Computed values

* Ba₂ScAsO₆ (space group Fm3̄m): r2SCAN shifted to the HSE06 gap refractive index at long wavelengths 2.02, electronic permittivity 4.06, refractive index at 589 nm 2.05, Abbe number 42, onset of direct absorption at 1 per μm 5.51 eV, calculated onset above band gap 0.87 eV
* Sb₂S₃ (space group P2₁/c): r2SCAN+rVV10 mean Bader charge (Sb) 1.22 e, mean Bader charge (S) -0.81 e
* BaSr3Zr4O12 (space group Pm): r2SCAN meta-GGA elastic constant (C44) 89.6 GPa, elastic constant (C55) 84.6 GPa, elastic constant (C66) 86.4 GPa, elastic constant (C15) -0.4 GPa, elastic constant (C25) -4.1 GPa, elastic constant (C35) -5.1 GPa
* NiAl₆ (space group Cmcm): r2SCAN meta-GGA field gradient Vzz (Ni) 1.13 ×10²¹ V/m², field gradient's asymmetry (Ni) 0.58, quadrupole coupling size (Ni) 4.44 MHz, highest NQR line (Ni) 2.34 MHz
* Ba₂Mg₆AgAl (space group R3̄m): r2SCAN meta-GGA resistivity times mean free path along worst axis 46.5 ×10⁻¹⁶ Ω m²
* BaPd₃Au₉ (space group C2/m): r2SCAN meta-GGA energy of formation -0.27 eV/atom
* C₆H₁₈CoHgN₄Sb₂Se₅ (space group P1̄): r2SCAN+rVV10 volume 12.3 Å³/atom; vs experiment: volume 12.55 Å³/atom (296 K, diffraction)
* Li2Pd2Cd2InSn (space group P-4m2): r2SCAN meta-GGA unscreened plasma energy of free electrons 6.79 eV, least unscreened plasma energy over polarisations 6.37 eV, lowest plasmon 11.45 eV, plasmonic quality −ε1/ε2 at 633 nm 0.44, sunlight absorbed by an opaque piece 30 %, daylight through a 10 nm film 36 %
* HfTaFe₂ (space group P4/mmm): r2SCAN meta-GGA quadrupole coupling size (Ta) 78.5 MHz, highest NQR line (Ta) 16.8 MHz, field gradient Vzz (Fe) 0.64 ×10²¹ V/m², field gradient's asymmetry (Fe) 0.96
* Na₂CaRuO₄ (space group Imma): r2SCAN shifted to the HSE06 gap calculated onset above band gap 0.69 eV, onset of direct absorption at 10 per μm 3.27 eV, direct absorption at 589 nm 0.00 per μm, efficiency of an ideal solar cell 0.5 μm thick by direct absorption 3.5 %
* YPS (space group P4/nmm): r2SCAN meta-GGA mean Bader charge (Y) 1.93 e, mean Bader charge (P) -0.60 e, mean Bader charge (S) -1.33 e
* Ca₃Au (space group P2₁/m): r2SCAN meta-GGA energy of formation -0.46 eV/atom
* Ba2Sr3Nb10O30 (space group P1): r2SCAN shifted to the HSE06 gap refractive index at 589 nm (at 47° from c) 2.17, refractive index at 589 nm (at 25° from a) 2.25, refractive index at 589 nm (at 43° from c) 2.26
* Sc₃Fe₇Co₂ (space group R3̄m): r2SCAN meta-GGA magnetisation 1.22 T, spin polarisation at Fermi level -48 %
* RbFeCl3·2H2O (space group Pcca): r2SCAN+U mean Bader charge (Rb) 0.89 e, mean Bader charge (Fe) 1.44 e, mean Bader charge (O) -1.25 e, mean Bader charge (H) 0.62 e, mean Bader charge (Cl) -0.76 e
* NbPd₂Pt₂ (space group C2/m): r2SCAN meta-GGA colour CIELAB (L*) 82, colour CIELAB (a*) 1, colour CIELAB (b*) -3, colour CIELAB (C*) 3
* Nb₁₂MoSn₃ (space group Pmmm): r2SCAN meta-GGA energy of formation -0.19 eV/atom
* La4Co2Ni (space group I-42d): r2SCAN meta-GGA field gradient Vzz (La) -6.14 ×10²¹ V/m², field gradient's asymmetry (La) 0.84, quadrupole coupling size (La) 30.6 MHz, highest NQR line (La) 6.06 MHz, field gradient Vzz (Co) -8.02 ×10²¹ V/m², field gradient's asymmetry (Co) 0.42
* FrAlH₄ (space group I4₁/amd): r2SCAN meta-GGA energy above hull 0.0 meV/atom, density 3.50 g/cm³, formation energy with spin-orbit coupling -0.271 eV/atom
* SrAg₂F₄ (space group Cmmm): r2SCAN meta-GGA mean Bader charge (Ag) 0.75 e, mean Bader charge (Sr) 1.71 e, mean Bader charge (F) -0.80 e
* Pb₆MoO₆(BO₃)₂ (space group Cmcm): r2SCAN+rVV10 shifted to the HSE06 gap refractive index at long wavelengths 2.18, electronic permittivity 4.75, refractive index at 589 nm 2.27, birefringence at long wavelengths 0.020, birefringence at 589 nm 0.025, Abbe number 18
* TiTa₃N₄ (space group Pm3̄m): r2SCAN meta-GGA unscreened plasma energy of free electrons 10.35 eV, lowest plasmon 4.00 eV, width of clear window above plasmon 0.00 eV, plasmonic quality −ε1/ε2 at 633 nm 4.1, sunlight absorbed by an opaque piece 9 %, daylight through a 10 nm film 35 %
* AuSnF₆ (space group P1̄): HSE06 hybrid DFT calculated band gap 3.12 eV
* Zr3NiIr2Ga2Al (space group Amm2): r2SCAN meta-GGA states at the Fermi level per eV per atom of its element (Zr 4d) 0.48, states at the Fermi level per eV per atom of its element (Ni 3d) 0.29, states at the Fermi level per eV per atom of its element (Ir 5d) 0.40, states at the Fermi level per eV per atom of its element (Ga 4s) 0.020, states at the Fermi level per eV per atom of its element (Ga 4p) 0.29, states at the Fermi level per eV per atom of its element (Al 3p) 0.28
* Ti₂Pd₃Zn (space group P4mm): r2SCAN meta-GGA plasma frequency 3.19 eV, rms Fermi velocity 3.25 ×10⁵ m/s, resistivity times mean free path 17.8 ×10⁻¹⁶ Ω m², lowest plasma frequency 2.23 eV, highest plasma frequency 3.58 eV, resistivity times mean free path along best axis 14.7 ×10⁻¹⁶ Ω m²
* BiFe₂SnO₆ (space group P1): r2SCAN+U mean electron mass 1.10 m_e
* MnN2S2 (space group P-1): r2SCAN+rVV10 shifted to the HSE06 gap refractive index at 589 nm (at 34° from c) 2.62, refractive index at 589 nm (at 30° from a) 2.73, refractive index at 589 nm (at 6° from b) 3.54
* Cs₂RbK₃Br₆ (space group C2/m): r2SCAN+rVV10 electrons per atom (filled shells, Br 4p) 5.8, band centre from the valence band top (filled shells, Br 4p) -0.41 eV
* Ag₂PtO₄ (space group C2/m): r2SCAN meta-GGA states at the Fermi level 0.19 per eV per atom
* GaAlS₃ (space group Pnma): r2SCAN shifted to the HSE06 gap refractive index at 589 nm (along a) 2.40, refractive index at 589 nm (along b) 2.39, refractive index at 589 nm (along c) 2.37
* C₁₇H₁₄ClN₃O₄S (space group P1̄): r2SCAN+rVV10 field gradient Vzz (S) 17.8 ×10²¹ V/m², field gradient's asymmetry (S) 0.80, quadrupole coupling size (S) 29.8 MHz, highest NQR line (S) 16.4 MHz, field gradient Vzz (Cl) 34.8 ×10²¹ V/m², field gradient's asymmetry (Cl) 0.13
* Cs2MnSnO4 (space group I-4): r2SCAN+U shifted to the HSE06 gap refractive index at long wavelengths 1.84, electronic permittivity 3.37, refractive index at 589 nm 1.89, birefringence at long wavelengths 0.028, birefringence at 589 nm 0.020, onset of direct absorption at 1 per μm 2.78 eV